With r2SCAN meta-GGA, we obtain for hexagonal lanthanum oxide (space group P3̄m1, #164) (+2.4% isotropic strain within the (0001) plane) a calculated direct gap Eg,dir of 4.366 eV. In the lab, La2O3 (C-form, Ia-3) shows an optical gap of 5.6 eV (film, onset of strong absorption, UV absorption edge). Calculations on hcp rhenium (space group P6₃/mmc, #194) with DFT (PBE) yield a mean density of states in a window of roughly ±0.2 eV centred on EF of 0.809 states/eV per atom and an avg. Fermi velocity vF of 4.966 10⁵ m/s. With r2SCAN meta-GGA, we obtain for Ti2Ga (space group P63/mmc) a mean atomic volume of 16.0 Å³/atom. When it is measured, the volume is 16.15 Å³/atom (diffraction). With DFT (PBEsol), we obtain for ordered AlP₀.₅Sb₀.₅ (space group P4̄m2, #115) (remark: without LO-TO splitting) a highest Γ-point phonon frequency of 383 1/cm. Calculations on WSiC₂ (space group P3m1, #156) with DFT (PBEsol) yield a Debye temperature derived from elastic moduli of 532.3 K. Calculations on ordered Ge₀.₂₅Si₀.₇₅ (space group P4̄m2, #115) (+2.4% isotropic strain within the (110) plane) with PBE0 yield a calculated direct gap Eg,dir of 2.072 eV. Calculations on rock-salt MgS (space group Fm-3m) (at 15 GPa) with DFT (PBEsol) (remark: without LO-TO splitting) yield a highest Γ-point phonon frequency of 343 1/cm. Experiment gives MgS (Fm-3m) at ambient pressure a highest zone-centre phonon of 240 cm⁻¹ (infrared spectroscopy). With DFT (PBEsol), we obtain for Nb₂HfCN₂ (space group I4/mmm, #139) an E_form of -1.16 eV per atom.